{"formula": "Ba2CrO6Ru", "sg": "P-3m1", "xc": "r2SCAN", "volume [Å³ per atom]": 13.0}
{"formula": "NdS6Ta3", "sg": "P6322", "xc": "PBE", "volume [Å³ per atom]": 21.0}
{"formula": "MoNbO6Ra2", "sg": "Fm-3m", "xc": "r2SCAN", "volume [Å³ per atom]": 14.2}
{"formula": "LuPaRh2", "sg": "P21/m", "xc": "r2SCAN", "volume [Å³ per atom]": 20.6}
{"formula": "PdSb2", "sg": "I4/mmm", "experiment": "PdSb2 (Pa-3): volume = 22.45 Å³/atom (diffraction)", "xc": "r2SCAN", "volume [Å³ per atom]": 24.5}
{"formula": "AlF6LiSr (LiSAF)", "xc": "r2SCAN+rVV10", "volume [Å³ per atom]": 12.5}
{"formula": "β-BiKS2", "experiment": "volume = 27.18 Å³/atom (293 K, diffraction)", "xc": "r2SCAN", "volume [Å³ per atom]": 27.3}
{"formula": "Co2Fe3Lu", "sg": "P6/mmm", "xc": "PBE", "volume [Å³ per atom]": 14.1}
{"formula": "Ba5LaNi2O10", "sg": "Fmm2", "xc": "r2SCAN+U", "volume [Å³ per atom]": 16.5}
{"formula": "C2MnN2Pd", "sg": "R-3m", "xc": "r2SCAN", "volume [Å³ per atom]": 12.5}
{"formula": "C7H8S2", "sg": "P1", "xc": "r2SCAN+D4", "volume [Å³ per atom]": 11.9}
{"formula": "HfMnO6Pb2", "sg": "Fm-3m", "xc": "r2SCAN", "volume [Å³ per atom]": 12.5}